First-principles data

PBE run on bcc Fe (Im-3m), (110) surface, 4.0 Å film finished: work function φ = 4.80 eV; vs lab value: work function 5.12 eV ((110) face)
PBEsol run on (001)-oriented rock salt ZrN surface, 4.6 Å film finished: surface energy = 1.64 J/m2
PET-OMat-S (machine-learned potential) run on La3Pb7 (Cmmm), (100) surface, 4.8 Å film finished: surface energy = 0.61 J/m2
PW91 run on (001)-oriented fcc Pb surface, 7.4 Å film finished: work function φ = 3.81 eV; vs lab value: Pb (Fm-3m): work function 3.94 eV (contact potential)
LDA run on ScAl2Ga3As6 (P31m) finished: electron band mass = 0.08 m_e
SevenNet-l3i5+D3(BJ) (machine-learned potential) run on BiSbTe2 (P3m1), neutral V_Sb (site 3 of 3), 36-atom cell, from the pure elements finished: E_f = 1.32 eV
PBEsol run on (11-20)-oriented Al2PSb surface (R3m), 4.1 Å film finished: electron affinity χ = 3.77 eV
MACE-MPA-0 (machine-learned potential) run on TiMo3N4 (P63/mmc) finished: average volume per atom = 10.0 Å3/atom
PBE+D3(BJ) run on W3S4Se2 (Cm), 2D form, 2 layers (remark: doubtful) finished: electron affinity χ = 3.41 eV
r2SCAN+D3(BJ) run on BiSb3SeTe5 (Cm) finished: cell length a = 7.393 angstrom, cell length b = 4.269 angstrom, unit-cell parameter c = 20.55 angstrom
PBEsol+D3 run on (11-20)-oriented Ga2AlPAs2 surface (P3m1), 4.0 Å film finished: IP = 5.42 eV
PET-OMat-S (machine-learned potential) run on WSBr (F-43m), (001) surface, 5.0 Å film finished: surface energy = 0.19 J/m2